First-principles data

formula; space group; case; functional; remark; result; observed
tetragonal InTe; -; uniaxial strain ε = -0.75% along [110]; PBE; -; atomic volume 33.1 Å³/atom; unstrained InTe (Fm-3m): volume 29.22 Å³/atom (diffraction)
Y2InGa3N6; P31m; -2% biaxial strain in the (0001) plane; PBEsol; -; "strain energy Es 7.675 meV per atom; average of the two in-plane principal stresses (tension taken as positive) -4.402 GPa"; -
GdLaPd4; F-43m; -; PBEsol; -; magnetic moment per atom 1.17 μB/atom; -
Mg4HfTiO8; P2221; ε_biax = +2.4% in the (001) plane; PBEsol; -; atomic volume 11.4 Å³/atom; -
HfMoO5; Pm; uniaxial strain ε = -3% along [100]; PBE; -; atomic volume 13.8 Å³/atom; -
1T-PtSe2; P-3m1; -; vdW-DF-C09; -; atomic volume 20.3 Å³/atom; volume 20.18 Å³/atom (diffraction)
cubic perovskite KMnF3; Pm-3m; ε_biax = -1% in the (001) plane; PBEsol; -; "theoretical density 3.472 g cm⁻³; ⟨dNN⟩ 2.249 Å; minimum first-shell distance around K 2.928 Å; longest K bond length in the first coordination shell 2.953 Å; strain perpendicular to the (001) plane 0.728 %"; unstrained KMnF3 (perovskite, Pm-3m): density 3.42 g/cm³
GaAlCO; P3m1; -; PBE+D3(BJ); -; atomic volume 12.0 Å³/atom; -
CoZnO2; R-3m; started as C2/m; LDA; doubtful: it includes the strain energy of another functional's geometry; formation energy per atom -1.15 eV per atom; -
Ti2W5; Fmmm; -; EAM (force field); -; min. optical phonon freq. at Γ (imag. as negative) 36.66 cm^-1; -
Zr3Ga2; P4/mbm; shear strain of +1.5% between the [100] and [001] directions; PBE; -; N(E) within ~0.2 eV of EF 1.106 states/eV per atom; -
cubic CdS; F-43m; -; PET-OMAD-S (machine-learned potential); without LO-TO splitting; top zone-centre optical mode 232 cm^-1; CdS (F-43m): highest zone-centre phonon 246 cm⁻¹ (film, 4.1 nm, 100 K, in situ resonant Raman)
akimotoite (MgSiO3); -; -; PBEsol; -; static εr 9.4; MgSiO3 (phase not stated): static permittivity 6 (ceramic, at 1 MHz)
SrAl2TiO6; Imm2; -3% (010) biaxial strain, out-of-plane dimension fixed; rigid-ion Morse (force field); -; "strain energy Es 27.79 meV per atom; average of the two in-plane principal stresses (tension taken as positive) -15.34 GPa"; -
YGaAl2N4; C2/m; uniaxial strain ε = +1% along [100]; LAK; doubtful: the cells may differ in a second way, such as a distortion that only some of them made, so their differences needn't come from the stated change; electron effective mass 0.53 m₀; -
PtPdNi2; C2/m; +2% strain along the [100] axis, no transverse cell relaxation; SevenNet-l3i5 (machine-learned potential); -; "strain energy Es 4.863 meV per atom; stress along the uniaxial loading direction (positive for tension) 5.601 GPa"; -
WMoS4; -; 2D sheet, uniaxially strained in-plane by +1.5%, normal to a shortest lattice vector, remaining dimensions unchanged; GFN1-xTB (tight binding); -; "strain energy Es 2.592 meV per atom; uniaxial stress (tension positive) 1.701 N/m"; -
4H-Si; P63/mmc; -; MEAM (force field); -; atomic volume 20.1 Å³/atom; Si (Fd-3m): volume 20.02 Å³/atom (300 K, diffraction)
NbWS2Se2; P-6m2; -; GFN1-xTB (tight binding); -; atomic volume 17.3 Å³/atom; -
HfZr2Se6; C2/m; uniaxial strain ε = +0.8% along [100]; PBE+D3(BJ); -; "longest Hf bond length in the first coordination shell 2.670 Å; average transverse strain -0.140 %"; -
Si6C5Ge; P3m1; -; r2SCAN; doubtful; N(E) within ~0.4 eV of EF 0.107 states/eV per atom; -
KLaSn2O6; Amm2; -; SevenNet-0+D3(BJ) (machine-learned potential); without LO-TO splitting; top zone-centre optical mode 741 cm^-1; -
ScInSe3; -; 2D sheet; PBE; doubtful; valence band maximum below the vacuum level 4.83 eV; -
6H-SiC; P63mc; initial space group P63mc; PET-MAD-S 1.6 (machine-learned potential); -; formation energy per atom -0.34 eV per atom; formation enthalpy -65.2 kJ/mol (6H, 298 K)
Hg4BeTe5; Imm2; -; MACE-MPA-0+D3(BJ) (machine-learned potential); -; "Hill-averaged shear modulus GH 14.32 GPa; VRH Young's modulus 38.64 GPa; νH 0.349; polycrystalline longitudinal elastic wave velocity vl 2.874 km/s; transverse sound velocity vt of the polycrystalline aggregate 1.384 km/s; Debye temperature derived from elastic moduli 145.6 K"; -
YAlN2; P3m1; -; LDA; -; harmonic mean of the directional hole effective masses 1.864 m₀; -
InGa3S4; P3m1; -; PET-OMAD-S+D3(BJ) (machine-learned potential); -; bulk modulus B0 39 GPa; -
Fe2CoNi; P-6m2; -; PBEsol; -; "N(E) within ~0.2 eV of EF 1.438 states/eV per atom; average vF 2.178 10⁵ m/s; spin polarization P close to the Fermi level -6.05 %; largest on-site spin moment 2.039 μ_B"; -
wurtzite ZnTe; -; -; Stillinger-Weber (force field); without LO-TO splitting; top zone-centre optical mode 280 cm^-1; ZnTe (zinc blende, F-43m): highest zone-centre phonon 177 cm⁻¹ (single crystal, 300 K, off-resonance Raman)
Ti2Ru4IrAl3; P4mm; -; PBEsol; doubtful: the k-mesh, or the interpolation on it, may be too coarse; N(E) within ~0.2 eV of EF 0.482 states/eV per atom; -
Ba2ZrSnO6; P4/mmm; -; SevenNet-0 (machine-learned potential); -; "Hill-averaged shear modulus GH 84.94 GPa; VRH Young's modulus 213.5 GPa; νH 0.257; polycrystalline longitudinal elastic wave velocity vl 6.361 km/s; transverse sound velocity vt of the polycrystalline aggregate 3.640 km/s; Debye temperature derived from elastic moduli 487.8 K"; -
Pb2ZrTiO6; P4mm; uniaxial strain ε = -3% along [110]; PBE; -; "a-axis length 3.919 Å; c-axis lattice parameter 9.528 Å; theoretical density 7.371 g cm⁻³; ⟨dNN⟩ 2.054 Å; minimum first-shell distance around Ti 1.749 Å; longest Ti bond length in the first coordination shell 1.749 Å"; -